Calculated properties

## YbB2O4 (Pbcn)
r2SCAN results
theoretical bandgap energy: 0.00 eV

## Bi2C4O6 (C2/m)
r2SCAN+rVV10 results
theoretical bandgap energy: 2.43 eV

## GdH2IO2 (P2_1/m)
HSE06 results
theoretical bandgap energy: 3.75 eV

## intermetallic Fe2Ni5Pd2 (C2/m)
HSE06 results
theoretical bandgap energy: 0.00 eV

## strontium gallium selenide (SrGa4Se7) (Pmn2_1)
HSE06 results
theoretical bandgap energy: 2.76 eV

## Ga2S3SeZn (P1)
HSE06 results
theoretical bandgap energy: 3.16 eV

## Rb2Nd2NpS6 (C2/m)
HSE06 results
remark: 4f levels left out
theoretical bandgap energy: 2.94 eV

## C12H10Na2O6P2 (C2/c)
HSE06 results
theoretical bandgap energy: 4.01 eV

## Sn2Te2Se (R-3m)
HSE06 results
theoretical bandgap energy: 0.00 eV

## cadmium zinc oxide (Cd3ZnO4) (Pmn2_1)
HSE06 results
theoretical bandgap energy: 1.30 eV
lab value: Cd3ZnO4 (alloy, Fm-3m): optical gap 2.8 eV

## KMgAsO4·6H2O (Pmn2_1)
HSE06 results
theoretical bandgap energy: 5.97 eV

## AgAlSSe (Cc)
HSE06 results
theoretical bandgap energy: 2.69 eV